Simulation summary

* orthorhombic perovskite SZO (space group Pnma), O self-interstitial (O(i)): r²SCAN with HSE06 band edges transition level above valence band (+2/+1) 0.36 eV
* TiVZn (space group P21/m): r²SCAN+SOC magnetic anisotropy constant 0.012 MJ/m³, magnetic anisotropy energy 0.0034 meV per magnetic atom
* PdSn4/AlP(001) interface: r²SCAN with HSE06 band edges (remark: this method failed its lab check) electron barrier 0.53 eV, hole barrier 1.72 eV
* Ba5 F2 N4 Nb1 (space group Amm2): r2SCAN electron density of states mass 1.0 m_e, effective density of conduction states at 300 K 2.7e+19 per cm³, distance to the next conduction band of its spin 0.31 eV, hole mass 3.3 m_e, hole density of states mass 4.8 m_e, effective density of valence states at 300 K 2.7e+20 per cm³
* La4 Pd1 Sn1 (space group P21/m), 119Sn nuclear gamma resonance (NGR) spectrum: r2SCAN quadrupole splitting (Sn) -0.32 mm/s, field gradient Vzz (Sn) 3.74 ×10²¹ V/m², field gradient's asymmetry (Sn) 0.47
* Cu2 S4 V1 (space group P-42m): r²SCAN+rVV10 volume 20.5 Å³/atom
* Au3 Ga6 Y2 (space group P-62m): r2SCAN field gradient Vzz (Au) 7.03 ×10²¹ V/m², field gradient's asymmetry (Au) 0.65, quadrupole coupling size (Au) 93.0 MHz, highest NQR line (Au) 49.7 MHz
* Bi1 Sb1 Te3 (space group P2/m), p-type conduction: HSE06+SOC highest power factor over relaxation time (900 K) 54 ×10¹⁰ W/(m K² s)
* chalcopyrite copper indium sulfide, at the r2SCAN geometry: G0W0 from r²SCAN, plus r²SCAN's shift by spin-orbit coupling calculated band gap 0.97 eV [experiment: band gap = 1.55 eV (chalcopyrite, single crystal, optical absorption)]
* C12H10Br4Hg2N4 (space group P-1): r²SCAN+rVV10 field gradient Vzz (Hg) -30.5 ×10²¹ V/m², field gradient's asymmetry (Hg) 0.59, quadrupole coupling size (Hg) 285 MHz, highest NQR line (Hg) 151 MHz
* ZnTiN2 (zinc titanium nitride) (space group I-42d): r2SCAN hole polaron mass 1.4 m_e
* Mn1 Sc3 Te2 Zr3 (space group P-62m): r2SCAN elastic constant (C33) 88.0 GPa